{"formula": "cubic perovskite potassium manganese trifluoride", "sg": "Pm-3m, cubic", "xc": "rVV10", "remark": "in its own antiferromagnetic order", "net magnetization [Bohr magnetons per atom]": 0.0}
{"formula": "wurtzite-stannite copper cadmium germanium sulfide", "sg": "Pmn2_1, orthorhombic", "case": "single point on the r2SCAN geometry", "xc": "HISS", "calculated minimum vertical gap between the valence and conduction bands [eV]": 2.22, "lab value": "band gap 2.05 eV (orthorhombic)"}
{"formula": "monoclinic TlGaSe2", "sg": "C2/c", "xc": "r²SCAN", "lattice parameter a [Å]": 10.856, "unit-cell edge length b [Å]": 10.841, "c lattice constant [Å]": 15.801, "angle β between lattice vectors a and c [°]": 99.97, "lab value": "a = 10.772, b = 10.771, c = 15.636 Å (monoclinic layered, literature crystal structure, on the paper's own axes)"}
{"formula": "barium magnesium fluoride (BaMgF4)", "sg": "Cmc2_1, orthorhombic", "xc": "PBEsol", "ε_s": 12, "lab value": "BaMgF4 (Cmc21): static permittivity 10 (film)"}